Calculated properties

- orthorhombic GeSiO4 (Cmmm, orthorhombic), (010)-oriented surface, 12.3 Å thick layer: MS2 IP 7.99 eV
- chalcopyrite InGaP2, (110)-oriented surface, 4.0 Å thick layer: PBE IP 5.48 eV
- wurtzite magnesium telluride, (11-20)-oriented surface, 16.0 Å thick layer: HSE06 IP 6.43 eV
- trigonal Ta2ZnS4 (tantalum zinc sulfide) (P-3m1, trigonal), freestanding sheet, 1-layer: LDA IP 5.64 eV
- Zn2AsBr (R3m), (11-20) surface, 4.0 Å film: WC IP 5.70 eV
- altaite (lead telluride), (110)-oriented surface, 18.2 Å thick layer: HSE06@PBE IP 4.91 eV [experiment: PbTe (Fm-3m): ionisation energy = 5 eV (photoemission threshold)]
- trigonal MgCdSSe (P3m1, trigonal), (11-20)-oriented surface, 6.2 Å thick layer: r2SCAN IP 6.22 eV
- trigonal SrZn2Sb2 (strontium zinc antimonide) (P-3m1, trigonal), (10-11)-oriented surface, 13.8 Å thick layer: PBEsol IP 4.16 eV
- tetragonal Ga5AsSb4 (I-4, tetragonal), (100)-oriented surface, 9.5 Å thick layer: PBEsol IP 4.95 eV
- zinc-blende gallium nitride (F-43m, cubic), (110)-oriented surface, 9.7 Å thick layer: r2SCAN IP 5.98 eV [experiment: GaN (P63mc): ionisation energy = 7.5 eV (p-type; sum of electron affinity and band gap)]
- monoclinic yttrium hafnate (C2/m, monoclinic), (010)-oriented surface, 14.1 Å thick layer: PBEsol IP 5.65 eV
- monoclinic gallium selenide (C2/m, monoclinic), freestanding sheet, 2-layer stack: HSE06@PBE IP 5.48 eV [experiment: GaSe (phase not stated): ionisation energy = 5.4 eV]
- monoclinic SnPtS2Se2 (Pm, monoclinic), freestanding sheet, 3-layer stack: HSE06@PBE (remark: doubtful) IP 6.50 eV
- monoclinic In2Te2S (Cm, monoclinic), (010)-oriented surface, 4.3 Å thick layer: LDA IP 5.49 eV
- HfSSe, freestanding sheet: PBEsol IP 5.61 eV
- zirconium titanate, (100)-oriented slab, thickness: approx. 8 Å: HSE06 IP 7.85 eV
- rhombohedral BiSbS3 (R3m, rhombohedral), freestanding sheet, 3-layer stack: LDA (remark: doubtful) IP 5.89 eV
- HfSnSe4 (hafnium tin selenide), freestanding sheet: LAK IP 6.21 eV
- tetragonal PbSnO2 (lead tin oxide) (P4mm, tetragonal), freestanding sheet, 3-layer stack: r2SCAN (remark: doubtful) IP 1.66 eV
- trigonal potassium hexafluorotitanate (P-3m1, trigonal), (10-10)-oriented surface, 5.0 Å thick layer: PBE IP 7.16 eV
- rhombohedral In2Ga2P3As (R3m, rhombohedral), (11-20)-oriented surface, 10.2 Å thick layer: PBE+D3 IP 5.14 eV
- orthorhombic CdZn4SSe4 (Imm2, orthorhombic), (100)-oriented surface, 4.0 Å thick layer: RPBE IP 5.68 eV
- tetragonal SnPb2S3 (tin lead sulfide) (I4/mmm, tetragonal), (110)-oriented surface, 6.0 Å thick layer: HSE06@PBE IP 4.74 eV
- monoclinic SiGe (Cm, monoclinic), (010)-oriented surface, 5.9 Å film with H-terminated surfaces: PBE IP 4.71 eV
- rock-salt sodium hydride, (110)-oriented surface, 11.9 Å thick layer: LDA IP 4.03 eV
- Bi2Sb2As2Se2Te7, freestanding sheet: PBE (remark: doubtful) IP 5.02 eV
- alpha-quartz germanium dioxide, (0001)-oriented surface, 7.7 Å thick layer: LDA IP 8.43 eV
- monoclinic Cd2Hg3Se2Te3 (Cm, monoclinic), (010)-oriented surface, 9.2 Å thick layer: PBE+D4 IP 5.17 eV
- Zn2PI (P3m1), (11-20) surface, 4.0 Å film: PBEsol IP 5.88 eV
- zinc-blende aluminum antimonide, (110)-oriented surface, 13.2 Å thick layer: PBE IP 4.82 eV [experiment: ionisation energy = 5.22 eV ((110) face)]
- SiO2 (I41/amd), (100) surface, 7.1 Å film: PBE0@PBE IP 9.00 eV [experiment: SiO2 (amorphous): ionisation energy = 9.4 eV]
- SrPbF4 (R-3m), (11-20) surface, 4.1 Å film: HSE06@PBE IP 7.63 eV